{"compound": "C12A7 (Ca12Al14O33)", "space_group": "I-4", "method": "r2SCAN", "a-axis length [Å]": 12.002, "lattice constant c [Å]": 11.903}
{"compound": "potassium osmium oxide (KOs2O6)", "space_group": "Fd-3m", "method": "vdW-DF2", "formation energy per atom [eV per atom]": -1.50}
{"compound": "Ba6Al4(B6O13)(B6O14)(BO3)2", "space_group": "P-1", "method": "r2SCAN", "formation energy per atom [eV per atom]": -2.96}
{"compound": "CuH", "space_group": "P63mc", "method": "SCAN", "shear modulus (isotropic average) [GPa]": 37.9, "tensile modulus (isotropic) [GPa]": 103, "ν (polycrystalline)": 0.358, "C11 [GPa]": 173, "C12 [GPa]": 97.9, "C13 [GPa]": 94.2}
{"compound": "dicalcium nitride (Ca2N)", "space_group": "R-3m", "experiment": "a = 3.624, c = 19.1 Å (powder diffraction)", "method": "B3LYP", "a-axis length [Å]": 3.620, "lattice constant c [Å]": 19.397}
{"compound": "Cs2CdGe3Se8", "space_group": "P212121", "system": "geometry optimized at the r²SCAN+rVV10 level", "experiment": "band gap = 2.49 eV (orthorhombic)", "method": "LAK", "calculated Eg^dir [eV]": 2.10}
{"compound": "tetragonal strontium molybdate", "experiment": "Debye temperature = 252 K (scheelite, from elastic constants)", "method": "B3LYP", "Debye temperature TD [K]": 361}
{"compound": "β-uranium trioxide", "experiment": "formation enthalpy = -1220 kJ/mol (β)", "method": "rev-vdW-DF2", "formation energy per atom [eV per atom]": -3.05}
{"compound": "manganese tetraboride (MnB4)", "space_group": "P21/c", "experiment": "a = 5.896, b = 5.367, c = 5.503 Å (monoclinic, P2_1/c setting, powder XRD, on the paper's own axes)", "method": "LDA", "a-axis length [Å]": 5.344, "length of lattice vector b [Å]": 5.292, "lattice constant c [Å]": 5.380, "interaxial angle β [deg]": 114.64}
{"compound": "potassium tetracyanocadmate (K2Cd(CN)4)", "space_group": "Fd-3m", "method": "RPBE", "B0 [GPa]": 12}
{"compound": "Nb2AlC MAX phase", "space_group": "P63/mmc", "method": "rVV10", "remark": "without LO-TO splitting", "maximum zone-center phonon frequency (no LO-TO splitting) [cm-1]": 612}
{"compound": "tetragonal barium titanate", "experiment": "formation enthalpy = -1659.8 kJ/mol (298 K)", "method": "PBE0", "formation energy per atom [eV per atom]": -3.25}
{"compound": "CuSe3Br", "space_group": "Pmna", "method": "vdW-DF-cx", "C33 [GPa]": 67.5, "C44 [GPa]": 16.3, "C66 [GPa]": 12.8}
{"compound": "gadolinium hexaboride (GdB6)", "space_group": "Pm-3m", "method": "PBEsol", "remark": "in its own antiferromagnetic order", "magnetic moment [Bohr magnetons per atom]": 0.00}
{"compound": "alpha-magnesium hydride", "space_group": "P42/mnm", "method": "r2SCAN0", "calculated Eg^dir [eV]": 6.99}
{"compound": "Yb2CdS4 thiospinel", "experiment": "a = 11.056 Å (X-ray powder diffraction)", "method": "OFR2", "a-axis length [Å]": 11.034}
{"compound": "GdRu2 intermetallic", "space_group": "P63/mmc", "experiment": "formation enthalpy = -65.1 kJ/mol, or -0.2249 eV/atom (powder, direct synthesis calorimetry)", "method": "PBE", "formation energy per atom [eV per atom]": -0.25}
{"compound": "chalcopyrite cadmium tin arsenide", "space_group": "I-42d", "experiment": "formation enthalpy = -60.7 kJ/mol", "method": "OFR2", "formation energy per atom [eV per atom]": -0.16}
{"compound": "cerium ruthenium silicide (CeRu2Si2)", "space_group": "I4/mmm", "experiment": "a = 4.192, c = 9.78 Å (ThCr2Si2 type)", "method": "r2SCAN", "a-axis length [Å]": 4.201, "lattice constant c [Å]": 9.720}
{"compound": "cubic niobium-tin", "experiment": "a = 5.29 Å", "method": "RPBE", "a-axis length [Å]": 5.350}
{"compound": "pyrochlore yttrium dititanate", "experiment": "volume = 11.70 Å³/atom (293 K, diffraction)", "method": "PBE0", "volume per atom [Å³/atom]": 11.6}
{"compound": "inverse spinel magnesium indium sulfide", "space_group": "Imma", "method": "r2SCAN+D3", "a-axis length [Å]": 7.628, "length of lattice vector b [Å]": 7.539, "lattice constant c [Å]": 10.681}
{"compound": "Cs2TeI6", "space_group": "Fm-3m", "system": "on the r2SCAN+rVV10 structure", "method": "G₀W₀@r2SCAN, plus r2SCAN's shift by spin-orbit coupling", "calculated Eg^dir [eV]": 2.46}
{"compound": "Cs2Hg6S7", "space_group": "P42nm", "experiment": "a = 14.063, c = 4.189 Å (215 K, diffraction)", "method": "r2SCAN+rVV10", "a-axis length [Å]": 14.006, "lattice constant c [Å]": 4.173}